First-principles data

Formula	Symmetry	Theory	Average volume per atom [Å³/atom]	experimental value
Cs6OCl4	R-3c	HSE06	40.1	volume = 38.18 Å³/atom (diffraction)